| crystal | space group | system | method | remark | result | experiment |
|---|---|---|---|---|---|---|
| Cd5HgS3Se3 | Cm | V_Se^{0} (site 3 of 3), 36-atom simulation cell | GAM | - | calculated largest Eg near the Fermi energy 1.216 eV; calculated energy gap between occupied and unoccupied states 1.216 eV | - |
| Al8PAs5Sb2 | Pm | V_Al^{0} (site 6 of 8), 64-atom simulation cell | r2SCAN+D3(BJ) | - | calculated largest Eg near the Fermi energy 1.110 eV; calculated energy gap between occupied and unoccupied states 0.000 eV | - |
| InGaZnO4 (IGZO) | R3m | Hg_In, 1 out of 4 | HSE06 | - | calculated largest Eg near the Fermi energy 1.653 eV; calculated energy gap between occupied and unoccupied states 0.000 eV; cell spin magnetic moment 1 μ_B; maximum atom-resolved spin moment 0.161 μ_B | undoped InGaZnO4 (R-3m): band gap 3.5 eV (single crystal) |
| W3MoS6Se2 | Imm2 | - | evGW0@PBEsol | - | calculated largest Eg near the Fermi energy 1.247 eV; calculated energy gap between occupied and unoccupied states 1.247 eV | - |
| ordered SnS1.5Se0.5 | P3m1 | Cl_S (site 4 of 6), 1 out of 18 | r2SCAN+D3(BJ) | - | calculated largest Eg near the Fermi energy 0.716 eV; calculated energy gap between occupied and unoccupied states 0.000 eV | - |
| AgZn3GaS5 | P1 | B substituting for Zn (site 1 of 6), 1 in 12 | HSE06 | - | calculated largest Eg near the Fermi energy 1.722 eV; calculated energy gap between occupied and unoccupied states 0.631 eV; cell spin magnetic moment 1 μ_B; maximum atom-resolved spin moment 0.241 μ_B | - |
| InGa2Al5N8 | Pmm2 | V_N^{0} (site 3 of 6), 32-atom simulation cell | AM05 | - | calculated largest Eg near the Fermi energy 1.597 eV; calculated energy gap between occupied and unoccupied states 0.000 eV | - |
| zinc-blende CdS | F-43m | Ti substituting for Cd, 1 in 16 | r2SCAN | - | calculated largest Eg near the Fermi energy 1.719 eV; calculated energy gap between occupied and unoccupied states 0.000 eV | undoped CdS (F-43m): band gap 2.5 eV |
| WO3 (tungsten trioxide) | P-421m | Zn_W, 1 out of 8 | DD-RSH-CAM | doubtful | calculated largest Eg near the Fermi energy 1.629 eV | undoped WO3 (P21/c): band gap 2.7 eV (indirect) |
| CsAgS3 | C2/c | Sb_S (6-fold site), 1 out of 24 | r2SCAN | - | calculated largest Eg near the Fermi energy 0.741 eV; calculated energy gap between occupied and unoccupied states 0.741 eV | - |
| Ag3NO3Se | R3c | - | HSE06 | - | calculated largest Eg near the Fermi energy 1.863 eV; calculated energy gap between occupied and unoccupied states 1.863 eV | - |
| cubic calcium metasilicate perovskite | - | Sr_Ca, 1 out of 8 | HISS | - | calculated largest Eg near the Fermi energy 7.192 eV; calculated energy gap between occupied and unoccupied states 7.192 eV | - |
| Cd3ZnS3Te | P3m1 | neutral Zn-on-Te antisite, 32-atom cell | HSEsol | - | calculated largest Eg near the Fermi energy 0.441 eV; calculated energy gap between occupied and unoccupied states 0.441 eV | - |
| ordered In1.5Ga0.5O3 | R-3 | - | r2SCAN-L | - | calculated largest Eg near the Fermi energy 1.680 eV; calculated energy gap between occupied and unoccupied states 1.680 eV | - |
| A-type yttrium oxide | - | N_O (6-fold site), 1 out of 18 | GW (G0W0@HSE06) | - | calculated largest Eg near the Fermi energy 2.724 eV; calculated energy gap between occupied and unoccupied states 2.527 eV | undoped Y2O3 (cubic, Ia-3): band gap 5.6 eV |
| La2Ni2O5 | C2/c | S_O (4-fold site), 1 out of 20 | r2SCAN+rVV10 | - | calculated largest Eg near the Fermi energy 0.632 eV; calculated energy gap between occupied and unoccupied states 0.632 eV | - |
| ordered Sn0.5Ge0.5O2 | C2/m | Ge_i^{0}, 36-atom simulation cell | vdW-DF2 | - | calculated largest Eg near the Fermi energy 1.635 eV; calculated energy gap between occupied and unoccupied states 1.635 eV | - |
| ZnTa2N4 | Fd-3m | S_N, 1 out of 32 | LDA | - | calculated largest Eg near the Fermi energy 0.540 eV; calculated energy gap between occupied and unoccupied states 0.000 eV | - |
| MgI2 (magnesium iodide) | P3m1 | Se_I (site 3 of 6), 1 out of 24 | r2SCAN+D3(BJ) | - | calculated largest Eg near the Fermi energy 3.057 eV; calculated energy gap between occupied and unoccupied states 0.646 eV | - |
| Ag2CdSnS3Se | Cm | - | HSE06 | - | calculated largest Eg near the Fermi energy 1.161 eV; calculated energy gap between occupied and unoccupied states 1.161 eV | - |
| Al2Ge2O7 | P21/m | - | SOGGA11-X | - | calculated largest Eg near the Fermi energy 7.182 eV; calculated energy gap between occupied and unoccupied states 7.182 eV | - |
| ZnFePO5 | P-1 | V_O^{0} (site 4 of 5), 32-atom simulation cell | HISS | - | calculated largest Eg near the Fermi energy 2.941 eV; calculated energy gap between occupied and unoccupied states 2.941 eV; cell spin magnetic moment 0.000 μ_B; maximum atom-resolved spin moment 4.169 μ_B | - |
| La2NiRuO6 | P21/c | - | HSE06 | doubtful | calculated largest Eg near the Fermi energy 1.776 eV | - |
| γ-gallium selenide | R3m | - | RS-DDH | - | calculated largest Eg near the Fermi energy 1.803 eV; calculated energy gap between occupied and unoccupied states 1.803 eV | band gap 2.1 eV (Photoluminescence) |